First-principles data

According to HSE06, ordered MgTe$_{0.5}$Se$_{0.5}$ in I$\bar{4}$2d has a calculated bandgap of 3.27 eV.
According to r²SCAN, Cr2Si2O7 in C2/m has a shear modulus of 89 GPa and a Young's modulus of elasticity of 233 GPa.
At the r²SCAN level, CsTbS2 in P63/mmc shows an electronic dielectric permittivity ε$_{el}$ (r2SCAN meta-GGA) of 4.69.
At the r²SCAN level, WC-type MoN in P$\bar{6}$m2 shows a shear modulus of 182 GPa and a Young's modulus of elasticity of 468 GPa. Experimentally, MoN (P63mc) has a shear modulus of 190 GPa (ultrasonic sound velocities).
According to r2SCAN+rVV10, Cl$_{16}$K$_8$MgPb$_3$ in C2/m has a shear modulus of 10 GPa and a Young's modulus of elasticity of 26 GPa.
According to r²SCAN, Co$_5$Fe in Cmmm has a net magnetic moment μ of 1.97 μB per atom.
According to r²SCAN, HfOZr$_3$ in R3 has a bulk modulus B of 132 GPa.
At the r2SCAN+rVV10 level, AlAsCdS(11$\bar{2}$0) in R3m shows a valence band maximum below the vacuum level of 5.84 eV.
At the DD-r2SCANH with spin-orbit coupling level, CuGa3P2Se2 in P-4m2 shows a DD-r2SCANH minimum direct gap minus fundamental gap of 0.00 eV.
At the r²SCAN level, GeIrY in Pnma shows an atomic volume of 18.7 Å^3/atom.
At the r²SCAN level, GaHfRh(100) in Pnma shows a specific surface energy of 1.90 J m⁻².
According to r2SCAN+D4, HfTa$_2$Te$_6$ in C2/m has a shear modulus of 19 GPa and a Young's modulus of elasticity of 47 GPa.
According to HSE06, AsCaLi in Pnma has a calculated E$_g$ (direct) of 1.80 eV.
According to r²SCAN, La2Cu2In in P4/mbm has a bulk modulus B of 61 GPa.
At the G0W0 with the Bethe-Salpeter equation (from r2SCAN) level, P$_2$Pd$_3$S$_8$ in P$\bar{3}$m1 shows a G0W0-BSE energy of the first direct exciton of 2.33 eV and a calculated electron–hole binding energy counted in the optical gap E$_{opt}$ of 0.41 eV.
According to derived from the study of a defect (r2SCAN, against HSE06's band edges), and from the study of self-trapping (r2SCAN, with the carrier's self-interaction removed), BaO$_6$Sb$_2$ in P$\bar{3}$1m has an energy change on substituting a proton for a hole of -1.34 eV.
According to r2SCAN+rVV10, Gd2SiO5 in P21/c (remark: the magnetic order is undecided) has a maximum atomic magnetic moment μ$_{max}$ of 6.87 μ_B, a μ$_{0M}$ of 0.00 T and an energy by which FM order is favored over the best competing order of -2 meV per magnetic atom.
According to r²SCAN, Er6MnBi2 in P-62m has a density of 9.82 g cm⁻³ and a density of states at the Fermi level of 0.38 per eV per atom.
According to r²SCAN, Al$_3$O$_2$Sc$_9$ in P$\bar{3}$m1 has a maximum atomic magnetic moment μ$_{max}$ of 0.24 μ_B, a μ$_{0M}$ of 0.17 T, an absolute spin polarisation at the Fermi level of 13 % and an energy by which FM order is favored over the best competing order of 6 meV per magnetic atom.
At the r²SCAN level, Cl at an interstitial site in Ni$_3$Si$_2$ in Cmcm (remark: with the framework broken) shows a binding energy of an extra chlorine atom to the host lattice of -3.09 eV.
According to r²SCAN, Ag$_4$BaGa$_2$ in Cmmm has a calculated bandgap of 0.00 eV.
At the r²SCAN level, Cs$_2$K$_7$(01$\bar{1}$2) in R$\bar{3}$m shows a specific surface energy of 0.10 J m⁻².
At the PBEsol level, Pt$_3$Y$_4$ in I$\bar{4}$3d shows a shear modulus of 15 GPa and a Young's modulus of elasticity of 42 GPa.
At the HSE06 level, AgC$_2$LaO$_6$ in C2/c shows a calculated E$_g$ (direct) of 5.01 eV and a calculated band gap in the presence of spin-orbit coupling of 4.96 eV.